DFT results

Compound & Symmetry & System & Method & Remark & Result & measured \\
\hline
Y2AlN & Cmcm & - & DFT-r2SCAN & - & magnetic moment 0.14 Bohr magnetons per atom & - \\
normal spinel MgGa2O4 (100) & - & - & the study of adsorption in HSE06 (starting from r2SCAN's structures) & - & E_ads of NH3 (HSE06) -0.64 eV & - \\
MgRu2OsSi4 & P-1 & - & r2SCAN+rVV10 & - & V/N 14.0 Å3/atom & - \\
NaAcN2H2 & C2/m & - & PBE0 & - & theoretical lowest direct bandgap 3.77 eV; ρ 5.72 g cm⁻³; ΔE vs. competing phases -25 meV/atom & - \\
InAlO3 & R3c & - & DFT-HSE06 & - & theoretical lowest direct bandgap 4.22 eV; ρ 6.22 g cm⁻³; ΔE vs. competing phases 67 meV/atom & - \\
CaMn2O4 & P-6 & - & r2SCAN+U & - & V/N 11.1 Å3/atom & CaMn2O4 (Pbcm): volume = 10.84 Å³/atom (280 K, diffraction) \\
AgCu2PtO4 & Pnnm & - & DFT-r2SCAN & - & magnetic moment 0.00 Bohr magnetons per atom & - \\
La2NiO4 & Cmce & - & r2SCAN+U+rVV10 & - & ρ 7.05 g cm⁻³; ΔE vs. competing phases 2 meV/atom & La2NiO4 (Fmmm): density = 7.02 g/cm³ (powder, 298 K, from literature cell parameters, X-ray density) \\
In2Ti4N3 & R-3m & - & DFT-r2SCAN & - & ρ 6.50 g cm⁻³; cohesive energy per atom 5.59 eV atom⁻¹; D(E_F) 0.371 per eV per atom & - \\
CoPd (100) & P4/nmm & - & DFT-r2SCAN & - & surface energy 1.88 J/m² & - \\
CuV2O6 & P2_1/c & - & DFT-HSE06 & - & theoretical lowest direct bandgap 3.81 eV; ρ 3.59 g cm⁻³; ΔE vs. competing phases 5 meV/atom & - \\
Y2GaIrW2O12 & P2_1 & - & DFT-HSE06 & - & theoretical lowest direct bandgap 2.43 eV & - \\
CsPt5SnTe2 & Cmcm & - & DFT-r2SCAN & - & V/N 23.1 Å3/atom & - \\
Er6MnAl5O18 & P2_1 & - & r2SCAN0 & 4f levels left out & theoretical bandgap 4.40 eV & - \\
rhombohedral KNbO3 & R3m & - & DFT-HSE06 & - & magnetic moment 0.00 Bohr magnetons per atom & - \\
Ca7Zn16GeSb16 & C2/m & - & HSEsol & - & ρ 5.65 g cm⁻³; ΔE vs. competing phases 23 meV/atom & - \\
ordered In0.875Al0.125As & F-43m & - & DFT-HSE06 & - & theoretical bandgap 0.70 eV & - \\
Y7In3O2 & I4/mmm & - & DFT-r2SCAN & - & incompressibility 74 GPa & - \\
AlN (001) & Cmc2_1 & - & DFT-r2SCAN & may be polar & surface energy 2.55 J/m² & - \\
NiIn2 & Fddd & slab: large & DFT-r2SCAN & −1.17 eV on another face & DFT-r2SCAN adsorption energy of atomic sulfur -1.39 eV & - \\
Ti3WC4 & C2/m & - & DFT-r2SCAN & - & ρ 7.69 g cm⁻³; ΔE vs. competing phases 20 meV/atom; cohesive energy per atom 7.35 eV atom⁻¹; D(E_F) 0.29 per eV per atom & - \\
Mg3Ru(SO4)4 & Cmcm & - & DFT-HSE06 & - & theoretical band gap with SOC 3.65 eV; ρ 3.44 g cm⁻³; ΔE vs. competing phases 28 meV/atom & - \\
TlIn16Se7S16 & Pmm2 & spin-unpolarized & HSEsol & - & formation energy per atom -0.59 eV atom⁻¹ & - \\
Mg4In5 & Cmmm & - & r2SCAN+rVV10 & - & ρ 5.43 g cm⁻³; ΔE vs. competing phases -1 meV/atom; cohesive energy per atom 2.41 eV atom⁻¹; D(E_F) 0.36 per eV per atom & - \\